Simulation summary

Calculations on the (110) surface of tetragonal SrC2 [I4/mmm] (8.7 Å film) with r2SCAN+D3(BJ) yield a calculated band gap of 2.1 eV.
With DFT (PBEsol), we obtain for ordered AlAs₀.₇₅P₀.₂₅ [P4̄3m, cubic] a calculated band gap of 1.2 eV.
Calculations on the (100) surface plane of PbK₂PCl [Cmmm, orthorhombic] (film thickness 13.1 Å) with DFT (r2SCAN) yield a calculated band gap of 0.0 eV.
With DFT (PBEsol), we obtain for the (100) surface plane of ScTaO₄ (scandium tantalate) [I4̄m2, tetragonal] (film thickness 3.9 Å) a calculated band gap of 4.1 eV.
Calculations on the (112̄0) surface plane of AlInCO [P3m1, trigonal] (film thickness 8.5 Å) with DFT (PBE) yield a calculated band gap of 0.0 eV.
Experimentally, bulk Al2CaSi2 (Al2CaSi2 type, P-3m1) has a band gap of 0 eV (a metal, no gap). Calculations on the (112̄0) surface plane of Al₂CaSi₂ [P3̄m1, trigonal] (film thickness 8.3 Å) with DFT-LDA yield a calculated band gap of 0.4 eV.
In experiments on Cs2TeI6 (Fm-3m), the band gap is 1.5 eV (powder, 300 K, UV-vis absorption). With DFT (PBE), we obtain for vacancy-ordered double perovskite cesium tellurium iodide a calculated band gap of 1.4 eV.
With r2SCAN+D3(BJ), we obtain for a two-dimensional crystal of ordered HfSe₁.₅S₁.₅ [Pm, monoclinic] (2 layers thick) a calculated band gap of 0.2 eV.